crystal & space group & case & functional & remark & result & lab value \\
\hline
MnZn4S5 & P3m1 & -1.6% biaxial strain in the (11-20) plane & DFT-PBE & doubtful: the gap is so narrow that the bands may be inverted & electron effective mass 2.31 mₑ & - \\
GaAl$_{2}$N$_{3}$ & P3m1 & [11$\bar{2}$0], [1$\bar{1}$00] shear strain component = +3% & DFT-r2SCAN & doubtful & hole effective mass m$_{h}$* harmonically averaged over directions 0.617 mₑ & - \\
ZrSe$_{2}$ & P$\bar{3}$m1 & at 3 GPa & DFT (LDA) & - & atomic volume 22.2 Å3/atom & - \\
WMoN$_{2}$ & Pmm2 & -3% (100) biaxial strain, out-of-plane dimension fixed & optB86b-vdW & - & average DOS within approximately ±0.2 eV of the Fermi level 0.490 states/eV per atom; strain energy 58.00 meV per atom; average in-plane stress (σ$_{xx}$ + σ$_{yy}$)/2 (tensile > 0) -32.62 GPa & - \\
MoReS$_{4}$ & P$\bar{6}$m2 & - & rev-vdW-DF2 & - & D$_{calc}$ 6.428 g/cm3; average nearest-neighbour interatomic distance 2.408 Å; a-axis lattice constant 3.174 Å; length of lattice vector c 12.15 Å; ⟨d$_{NN}$⟩ (S site, 3-fold coordination) 2.408 Å & - \\
BiScAl$_{2}$O$_{6}$ & I$\bar{4}$2m & at 2 GPa & DFT (LDA) & - & atomic volume 9.7 Å3/atom & - \\
AgSe$_{2}$NbO$_{7}$ & Cmcm & - & MACE-MPA-0+D3(BJ) (machine-learned potential) & - & atomic volume 14.3 Å3/atom & volume = 14.10 Å³/atom (293 K, diffraction) \\
SiGe & Pmma & - & GFN1-xTB (tight binding) & - & min. optical phonon freq. at Γ (imag. as negative) 83.38 cm-1 & - \\
L10 FePt & - & at 10 GPa & AM05 & - & total magnetic moment per atom 1.56 μB/atom & FePt (P4/mmm) at ambient pressure: net moment = 1.7 μB/atom \\
NbW$_{3}$S$_{7}$Se & Pm & uniaxial ε_[010] = +1.5%, ε$_{⊥}$ = 0 & PBE+D3(BJ) & doubtful & average DOS within approximately ±0.4 eV of the Fermi level 0.231 states/eV per atom & - \\
2H-GeC & - & - & DFT-r2SCAN & - & formation energy from the elements 0.32 eV/atom & - \\
ZrTa$_{2}$NbN$_{4}$ & Cmmm & at 1.5 GPa & DFT-r2SCAN & - & average DOS within approximately ±0.2 eV of the Fermi level 0.369 states/eV per atom & - \\